Simulation summary

Task: estimate the LAK result for Os in P63/mmc (at 7.5 GPa).
Answer: DOS near E_F (about ±0.2 eV) 0.547 states/eV per atom and Fermi velocity averaged over the Fermi surface 8.332 10⁵ m/s

Task: estimate the PBE result for LaZnPO in P4/nmm (+1% biaxial strain in the (100) plane).
Answer: CBM effective mass 0.26 m0

Q: What does r2SCAN+rVV10 give for GePdNi₂Si₄ in Pm (remark: doubtful: it includes the strain energy of another functional's geometry)?
A: The formation energy is -0.14 eV atom⁻¹.

Q: What does LAK give for IrFe3 in Cmmm (at 4 GPa)?
A: The magnetic moment is 2.37 μ_B/atom.

Task: estimate the PBEsol result for PbSi₂C₃ in P6₃mc (-1.5% biaxial strain in the (11-20) plane) (remark: doubtful: the gap is so narrow that the bands may be inverted).
Answer: harmonic average of the effective mass of holes over crystal directions 0.512 m0

Task: estimate the LDA result for D88 pentatitanium trisilicide (remark: doubtful: the average over energy may be far from the value at the Fermi level itself, and can even change the other way).
Answer: DOS near E_F (about ±0.4 eV) 0.733 states/eV per atom

Q: What does BLYP give for Co3Fe in Pm-3m?
A: The volume per atom is 11.6 Å3/atom.

In experiments on unstrained CaHBr (P4/nmm), the volume is 19.62 Å³/atom (diffraction).
Task: estimate the r2SCAN+D3(BJ) result for matlockite-type calcium hydride bromide (-1% biaxial strain in the (001) plane).
Answer: volume per atom 19.2 Å3/atom